First-principles data

Crystal & Symmetry & Case & Theory & Remark & Result & observed \\
\hline
AgCuSn & I4mm & - & r²SCAN & - & density of states within about 0.2 eV of the Fermi level 0.287 states/eV per atom; mean Fermi velocity 10.66 10⁵ m/s & - \\
PdAu & R-3m, no. 166 & under biaxial strain of +1.6% in the (0001) plane & GGA-PBE & - & density of states within about 0.2 eV of the Fermi level 0.666 states/eV per atom; mean Fermi velocity 4.815 10⁵ m/s; energy relative to the unstrained cell 5.596 meV/atom; mean in-plane stress, positive in tension 3.171 GPa & - \\
BaSr₇Zn₄S₁₂ & Pm, no. 6 & - & GGA-PBE & - & volume 24.5 Å³/atom & - \\
TiCoSi & P-62m, no. 189 & under biaxial strain of -1.2% in the (11-20) plane & GGA-PBE & - & density of states within about 0.2 eV of the Fermi level 0.783 states/eV per atom; energy relative to the unstrained cell 4.386 meV/atom; mean in-plane stress, positive in tension -4.238 GPa & - \\
TiGe & P6₃/mmc, no. 194 & - & GGA-PBEsol & - & density of states within about 0.2 eV of the Fermi level 0.271 states/eV per atom & - \\
TiW₃Co₈ & P-4m2, no. 115 & same cell size and shape as TiNb₃Co₈ & GGA-PBEsol & doubtful & net moment 0.26 μB/atom & - \\
NaYbS2 & R-3m & +2% uniaxial strain along [0001] & GGA-PBEsol & 4f levels left out & energy relative to the unstrained cell 1.565 meV/atom; uniaxial stress, positive in tension 1.303 GPa & - \\
BaSrHf₂O₆ & P4/mmm, no. 123 & under biaxial strain of -0.5% in the (001) plane & GGA-PBEsol & - & volume 14.0 Å³/atom & - \\
RbBC7 & Amm2 & - & GGA-PBEsol & - & volume 13.8 Å³/atom & - \\
hexagonal-diamond germanium & P6₃/mmc, no. 194 & under biaxial strain of +3.6% in the (10-10) plane & GGA-PBEsol & - & volume 24.1 Å³/atom & unstrained Ge (Fd-3m): volume 22.64 Å³/atom (298 K, diffraction) \\
BaPbNb₂O₆ & P4/mmm, no. 123 & same cell size and shape as BaPbTi₂O₆ & GGA-PBEsol & - & mean distance to the nearest neighbour 2.134 Å; mean distance from the Nb site to its 6 nearest neighbours 1.972 Å & - \\
Ta₂Si₃C₅ & R3m, no. 160 & - & GGA-PBE & - & density of states within about 0.2 eV of the Fermi level 0.196 states/eV per atom & - \\
VF2 & P42/mnm & -0.5% biaxial strain in the (001) plane & GGA-PBE & - & strain normal to the (001) plane 0.416 % & - \\
YSc2AlN4 & P2/m & - & DFT-LDA & - & bulk modulus 213 GPa & - \\
TlFeO₃ & R-3c, no. 167 & - & GGA-PBE & - & net moment 0.61 μB/atom & - \\
C (carbon) & - & freestanding sheet, uniaxial strain εyy = +0.75%, y in-plane and ⊥ shortest lattice vector & HSE & doubtful & work function 4.30 eV & - \\
MnHgS2 & P3m1 & on the lattice of CdHgS2 & DFT-LDA & - & net moment 1.25 μB/atom & - \\
VC (vanadium carbide) & P-6m2, no. 187 & ε_biax = +2% in the (0001) plane, all other strains zero & GGA-PBE & - & net moment 0.32 μB/atom & - \\
ordered Si₀.₅Sn₀.₅ & Cm, no. 8 & under biaxial strain of -1% in the (001) plane & MACE-MPA-0+D3(BJ) (machine-learned potential) & - & energy relative to the unstrained cell 1.453 meV/atom; mean in-plane stress, positive in tension -0.888 GPa & - \\
Cs4Au6S5 & P31m & +1.5% biaxial strain in the (0001) plane & GGA-PBEsol & - & theoretical band gap 2.22 eV & - \\
hexagonal CsMgCl3 & P63/mmc & -0.75% uniaxial strain along [0001] & PET-MAD-S 1.6 (machine-learned potential) & - & volume 28.4 Å³/atom & - \\
Fe3Co4 & R-3m & +1.6% uniaxial strain along [11-20] & MEAM (force field) & - & volume 11.6 Å³/atom & - \\
LiAg2 & P-62m & -3.6% uniaxial strain along [1-100], other dimensions held & GGA-PBE & - & energy relative to the unstrained cell 6.823 meV/atom; uniaxial stress, positive in tension -3.274 GPa & - \\
ordered Sc₀.₅Ga₀.₅N & C2/m, no. 12 & under biaxial strain of +2% in the (001) plane & PET-MAD-S 1.6 (machine-learned potential) & - & energy relative to the unstrained cell 10.10 meV/atom; mean in-plane stress, positive in tension 7.400 GPa & - \\